First-principles data

At the PET-OMat-S (machine-learned potential) level, GeNi2Si (Pmn21) shows a compression modulus of 148 GPa.
At the PBEsol+U level, the (100) surface of rutile VO2 (P42/mnm) (11.5 Å film) shows a D(E) averaged from about 0.2 eV below to about 0.2 eV above E_F of 0.197 states/eV per atom, a spin polarization near E_F of 100 % and a largest local magnetic moment (spin contribution) of 1.405 Bohr magnetons.
According to GGA-PBEsol, Bi7Si (Pm-3m) has a calculated band gap of 0.00 eV.
According to GGA-PBE, HfSi4Ti (001) (C2/m) (21.7 Å slab) has a ⟨d_NN⟩ of 2.515 angstrom, a separation of the film's two opposite outermost atomic planes of 20.01 angstrom and a smallest interatomic separation of 2.357 angstrom.
According to LDA, a Cd dopant on a Hg site (Cd_Hg) in HgTi3 (Pm-3m) (1 of 8 replaced) has a unit-cell parameter a of 4.037 angstrom, a mean dopant-site bond length (CN = 12) of 2.851 angstrom and a change in cell volume per atom of 0.048 %.
At the GGA-PBEsol level, a neutral Sn antisite on the Ge site (Sn_Ge) (next to 1 Ge and 3 Sn) in Ge3Sn (P63mc) (supercell of 32 atoms) shows an average outward displacement of the defect's nearest neighbors of 0.113 angstrom and a maximum change in position of a host atom of 0.150 angstrom.
According to SevenNet-l3i5 (machine-learned potential), the (010) surface of M-type LuTaO4 (C2/c) (16.3 Å film) has a γ_surf of 1.29 J m-2.
At the PBEsol+D3(BJ) level, a Bi dopant on a Te site (Bi_Te) in GaSeTeTl (R3m) (1 of 7 replaced) shows a calculated energy separation between the highest filled and lowest empty states of 0.000 eV.
At the GGA-PBEsol level, a Ga dopant on a Zn site (Ga_Zn) (site 3 of 3) in Hg3S5SeZn3 (P3m1) (1 of 9 replaced) shows a substitution energy of 0.97 eV.
When undoped MoS4W (alloy, P63/mmc) is measured, the band gap is 1.4 eV (photoluminescence at ambient conditions). At the HSE06@PBE level, a neutral S vacancy defect (Vac_S) (next to 3 W) in MoS4W (P-6m2) ((0001)-oriented, in-plane biaxial strain of +2.25%, supercell size 24 atoms) shows a calculated maximum gap around the Fermi energy of 0.776 eV and a calculated energy separation between the highest filled and lowest empty states of 0.776 eV.
According to PET-OMAD-S (machine-learned potential), LiGaS2 (P-3m1) has a Hill-averaged shear modulus G_H of 36.78 GPa, a VRH Young's modulus of 93.07 GPa, a c11 of 137.0 GPa, a c12 of 53.63 GPa, a c13 of 19.64 GPa and a c33 of 137.5 GPa.
According to PBE+D3(BJ), Cl8HfZr (P2) (remark: doubtful) has a m_h* (harmonic average over directions) of 2.040 m₀.
According to r²SCAN, CoFe4Ni2Pd (Amm2) has a D(E) averaged from about 0.4 eV below to about 0.4 eV above E_F of 0.743 states/eV per atom, a spin polarization near E_F of -65.02 % and a largest local magnetic moment (spin contribution) of 3.022 Bohr magnetons.
As measured, Sb2Se2Te (R-3m) has a = 4.12, c = 29.5 Å (hexagonal, single crystal, approximate, end of single-phase solid solution range). According to PBE+D3(BJ), Sb2Se2Te (R-3m) has a unit-cell parameter a of 4.103 angstrom, a cell parameter along the c axis of 28.53 angstrom, a D_calc of 6.336 g/cc, a ⟨d_NN⟩ of 2.876 angstrom and an average interlayer distance d of 9.511 angstrom.
According to HSEsol, a neutral Bi antisite on the Te site (Bi_Te) in a sheet of Bi2SeTe2 (supercell of 35 atoms) (remark: doubtful) has an EA of 5.61 eV.
According to PBE+D3(BJ), Al5AsIn2P6 (Cm) has a calculated band gap of 1.50 eV.
At the GGA-PBE level, AlGa2Sb3 (11-20) (P3m1) (6.6 Å slab) (remark: doubtful: the gap is so narrow that the bands may be crossed or inverted) shows a calculated band gap of 0.10 eV.
According to r²SCAN+D3(BJ)-ATM, the (010) surface of Nb2AsP (Pc) (4.8 Å film) has a γ_surf of 2.01 J m-2.
At the r²SCAN level, neutral H at an interstitial site (H_i) in rutile-type rhodium(IV) oxide (supercell of 24 atoms) shows a D(E) averaged from about 0.4 eV below to about 0.4 eV above E_F of 0.527 states/eV per atom.
According to r²SCAN+rVV10, the (010) surface of CoAs (Pnma) (5.2 Å film) (remark: doubtful: it includes the strain energy of another functional's geometry) has a γ_surf of 1.56 J m-2.
At the RPBE level, S4Se2W3 (Cm) shows an average electron effective mass of 0.54 m₀.
According to vdW-DF-cx, δ′-dititanium nitride (110) (4.4 Å slab) (remark: doubtful: it includes the strain energy of another functional's geometry) has a γ_surf of 3.07 J m-2.
According to GGA-PBE, a neutral native Sb interstitial (Sb_i) in AlGaInSb3 (Imm2) (supercell of 30 atoms) (remark: doubtful) has a total spin magnetic moment of the cell of 0.246 Bohr magnetons and a largest local magnetic moment (spin contribution) of 0.056 Bohr magnetons.
At the r²SCAN+rVV10 level, MoW7 (P-4m2) shows a calculated band gap of 0.00 eV.